Mg2Zn3SSe4 (R3m) (+0.8% biaxial strain in the (10-10) plane) was studied in PBEsol, where its volume equals 23.3 Å³ per atom.

Within r2SCAN, PbCd2SeTe2 (Cm) (+0.75% [010] uniaxial strain) is found to have a volume of 36.5 Å³ per atom.

SrMg2Zn2 (C2/m) was studied in PBEsol, where its volume equals 24.4 Å³ per atom.

ScOBr (Imma) was studied in LDA, where its volume equals 19.6 Å³ per atom. As measured, ScOBr (Pmmn) has a volume of 20.36 Å³/atom (293 K, diffraction).

Within r2SCAN, AgTaO3 (C2/m) (+0.8% equibiaxial strain in (010)) is found to have a volume of 14.4 Å³ per atom. Experiment gives unstrained AgTaO3 (R3c) a volume of 12.10 Å³/atom (diffraction).

Ti5Ta (P-1) was studied in SevenNet-l3i5 (machine-learned potential), where its volume equals 17.4 Å³ per atom.

Within MACE-MPA-0 (machine-learned potential), Ba2IrZnN (P4/mmm) (+2% uniaxial strain along [110]) is found to have a volume of 26.9 Å³ per atom.

Mn2N (P6_3/mmc) (6 GPa) was studied in HISS, where its volume equals 8.4 Å³ per atom.